Task: estimate the r2SCAN+rVV10 result for CdPbMg₂O₄ (Pmm2).
Answer: energy of formation -1.8 eV per atom

Task: estimate the PET-OMat-S (machine-learned potential) result for Mg2Pt9Ru (P4/mmm).
Answer: bulk modulus 197 GPa

Task: estimate the HSE06 result for BeP₂ (P2₁/c) (at 10 gigapascals).
Answer: volume 15 Å³ per atom

Q: What does PBEsol give for NbAlF₃ (Pm3̄m)?
A: The energy of formation is -1.5 eV per atom.

Measurements on SrTiO3 (perovskite, Pm-3m) find a smallest direct gap of 3.75 eV (ellipsometry).
Q: What does DD-r2SCANH give for SrTiO3 (Amm2)?
A: The calculated smallest direct gap is 4.136 eV.

Q: What does r2SCAN give for MnFe₆Ge₆ (P6/mmm) (uniaxial strain ε = +1% along [112̄0])?
A: The calculated band gap is 0.0 eV.

Q: What does PBEsol give for Sr₂LaO₃F (P4/nmm)?
A: The calculated band gap is 1.7 eV.

Q: What does r2SCAN give for MnCoPd₂Ni₂ (P2/m) (uniaxial strain ε = +0.75% along [010])?
A: The volume is 13 Å³ per atom.

Q: What does HSE06 give for Na₄GaI₅ (C2/m)?
A: The calculated band gap is 3.9 eV.

Task: estimate the PET-OMAD-S (machine-learned potential) result for Lu₃Zn₄Si₂ (P6̄2m).
Answer: bulk modulus 92 GPa

Q: What does rVV10 give for C₁₀H₁₀F₆BrN₂P (C2/m) (remark: without LO-TO splitting)?
A: The top optical phonon is 3165 cm⁻¹.

Task: estimate the r2SCAN result for In₄GaAlN₆ (P3).
Answer: lattice constant a 5.902 Å, lattice constant c 5.538 Å, density 6.362 g/cm³, mean distance to the nearest neighbour 2.006 Å, shortest distance from Al to its first shell of neighbours 1.873 Å and longest distance from Al to its first shell of neighbours 1.939 Å